When a monoclinic KO3Cl(010) slab (5.6 Å film) is calculated with DFT (PBEsol), the electron affinity χ is 1.37 eV.
When an orthorhombic perovskite BaZrS3(100) slab (7.1 Å film) is calculated with HSE06@PBE, the electron affinity χ is 3.89 eV.
We ran DFT (PBE) on an ordered In0.5Ga0.5Sb(11-20) slab [P3m1, #156] (6.7 Å film) and found that its electron affinity χ is 4.21 eV.
When a hexagonal K3Sb(0001) slab (10.7 Å film) is calculated with DFT (LDA), the electron affinity χ is 2.05 eV. Measurements on K3Sb (hexagonal, P63/mmc) find an electron affinity of 1.6 eV (n-type photocathode).
When a monoclinic Ga2O3(100) slab (12.1 Å film) is calculated with PW91, the electron affinity χ is 5.19 eV. In experiments on it, the electron affinity is 4 eV (single crystal, (100) face, photoemission spectroscopy).
We ran hybrid DFT (HSE06) on a chalcopyrite BeSiN2(110) slab (10.1 Å film) and found that its electron affinity χ is 3.30 eV.
We ran hybrid DFT (HSE06) on a CdV2O6(010) slab [C2/m, #12] (7.2 Å film) and found that its electron affinity χ is 4.23 eV.
We ran DFT (PBE) on a GaP(11-20) slab [R-3m, #166] (7.8 Å film) and found that its electron affinity χ is 4.12 eV. As measured, GaP (F-43m) has an electron affinity of 3.75 eV.